When unstrained ZnTe (F-43m) is measured, the highest zone-centre phonon is 176.8 cm⁻¹ (inelastic neutron scattering at room temperature). When zinc-blende ZnTe (-0.8% [001] uniaxial strain) is calculated with DFT (PBE) (remark: without LO-TO splitting), the top zone-centre optical mode is 170 cm-1.
In the lab, Sc2O3 (Ia-3) shows a highest zone-centre phonon of 669 cm⁻¹ (powder, Raman). We ran r2SCAN meta-GGA on Sc$_2$O$_3$ (P$\bar{3}$m1) (remark: without LO-TO splitting) and found that its top zone-centre optical mode is 561 cm-1.
When Ca2SbPO6 (Fm-3m) (at 12 GPa) is calculated with MACE-MPA-0 (machine-learned potential) (remark: without LO-TO splitting), the top zone-centre optical mode is 880 cm-1.
When ordered Sn$_{0.6}$Si$_{0.4}$ (R3m) is calculated with GFN1-xTB (tight binding) (remark: without LO-TO splitting), the top zone-centre optical mode is 480 cm-1.
We ran r2SCAN meta-GGA on ZrSe (P6$_3$/mmc) (same cell size and shape as ZrTe) (remark: without LO-TO splitting) and found that its top zone-centre optical mode is 136 cm-1.
We ran MACE-MPA-0 (machine-learned potential) on Ge$_3$C (P3m1) (remark: without LO-TO splitting) and found that its top zone-centre optical mode is 571 cm-1.
When AgCuCl$_2$ (P4/mmm) is calculated with DFT (PBE) (remark: without LO-TO splitting), the top zone-centre optical mode is 205 cm-1.
We ran EAM (force field) on Pt$_2$Pd (P$\bar{3}$m1) (remark: without LO-TO splitting) and found that its top zone-centre optical mode is 177 cm-1.
When TlLi2CuO2 (I4mm) is calculated with MACE-MPA-0 (machine-learned potential) (remark: without LO-TO splitting), the top zone-centre optical mode is 573 cm-1.
We ran SevenNet-0 (machine-learned potential) on Co$_3$Cu$_2$ (P$\bar{3}$m1) (remark: without LO-TO splitting) and found that its top zone-centre optical mode is 275 cm-1.
As measured, MoSSe (P3m1) has a highest zone-centre phonon of 442 cm⁻¹ (film, 1 layer, 10 K, Raman). When MoSSe (P-6m2) (-1% uniaxial strain along [0001]) is calculated with SevenNet-l3i5+D3(BJ) (machine-learned potential) (remark: without LO-TO splitting), the top zone-centre optical mode is 459 cm-1.
When In2Ga2AlP5 (R3m) is calculated with GFN1-xTB (tight binding) (remark: without LO-TO splitting), the top zone-centre optical mode is 390 cm-1.
We ran PET-OMat-S (machine-learned potential) on MoNi$_2$ (P6$_3$/mmc) (remark: without LO-TO splitting) and found that its top zone-centre optical mode is 417 cm-1.
We ran PET-OMat-S (machine-learned potential) on NbCo2Ga (P4/mmm) (remark: without LO-TO splitting) and found that its top zone-centre optical mode is 229 cm-1.
We ran CHGNet 0.3.0 (machine-learned potential) on hcp Ru (P63/mmc) (+1% biaxial strain in the (0001) plane) (remark: without LO-TO splitting) and found that its top zone-centre optical mode is 127 cm-1.
When GdOBr (P4/nmm) (-3% biaxial strain parallel to (001)) is calculated with PBE+D3(BJ) (remark: without LO-TO splitting), the top zone-centre optical mode is 539 cm-1.
We ran PET-MAD-S 1.6+D3(BJ) (machine-learned potential) on ordered InP$_{0.5}$As$_{0.5}$ (P$\bar{4}$m2) (remark: without LO-TO splitting) and found that its top zone-centre optical mode is 299 cm-1.
We ran optB88-vdW on SnCuO2 (P4mm) (remark: without LO-TO splitting) and found that its top zone-centre optical mode is 514 cm-1.
In the lab, unstrained Al4C3 (R-3m) shows a highest zone-centre phonon of 864.4 cm⁻¹ (powder, Raman). When rhombohedral Al$_4$C$_3$ (R$\bar{3}$m) (+4.5% biaxial strain parallel to (0001)) is calculated with revPBE (remark: without LO-TO splitting), the top zone-centre optical mode is 854 cm-1.
When a nanosheet of NbS$_2$ (biaxial strain ε$_∥$ = +1%) is calculated with DFT (PBE) (remark: without LO-TO splitting), the top zone-centre optical mode is 373 cm-1.
We ran MEAM (force field) on Si7C3 (R3m) (remark: doubtful: it relaxed to a cell whose proportions differ from the given one's by over 8%; without LO-TO splitting) and found that its top zone-centre optical mode is 978 cm-1.
When Cu2InGaO4 (P2/m) is calculated with DFT (PBEsol) (remark: without LO-TO splitting), the top zone-centre optical mode is 679 cm-1.
When ordered MgSn$_{0.5}$Si$_{0.5}$O$_3$ (Cc) is calculated with MACE-MPA-0 (machine-learned potential) (remark: without LO-TO splitting), the top zone-centre optical mode is 926 cm-1.
When HfSiC$_2$ (P6$_3$mc) is calculated with PET-OMAD-S (machine-learned potential) (remark: without LO-TO splitting), the top zone-centre optical mode is 830 cm-1.
When Al4As3Sb (Cm) is calculated with DFT (PBEsol) (remark: without LO-TO splitting), the top zone-centre optical mode is 360 cm-1.
We ran PET-OMAD-S (machine-learned potential) on B2 IrAl (Pm-3m) (remark: without LO-TO splitting) and found that its top zone-centre optical mode is 286 cm-1.
We ran DFT (PBEsol) on CuPt-ordered In$_{0.5}$Ga$_{0.5}$As (R3m) (+1% biaxial strain parallel to (0001)) (remark: without LO-TO splitting) and found that its top zone-centre optical mode is 241 cm-1.
We ran DFT (PBE) on InPO$_3$ (R32) (remark: without LO-TO splitting) and found that its top zone-centre optical mode is 498 cm-1.
We ran DFT (PBE) on YSc$_2$N$_3$ (Immm) (remark: without LO-TO splitting) and found that its top zone-centre optical mode is 534 cm-1.
We ran PET-OMat-S (machine-learned potential) on hcp Cu (P6$_3$/mmc) (biaxially strained by +2.4% in the (11$\bar{2}$0) plane, cell otherwise fixed) (remark: without LO-TO splitting) and found that its top zone-centre optical mode is 213 cm-1.
We ran PET-OMAD-S (machine-learned potential) on SnSi2C3 (P3m1) (-3% biaxial strain in the (0001) plane, other dimensions held) (remark: without LO-TO splitting) and found that its top zone-centre optical mode is 931 cm-1.
When InZnGaO$_4$ (R3m) (same cell size and shape as GaCdInO$_4$) is calculated with DFT (PBEsol) (remark: without LO-TO splitting), the top zone-centre optical mode is 534 cm-1.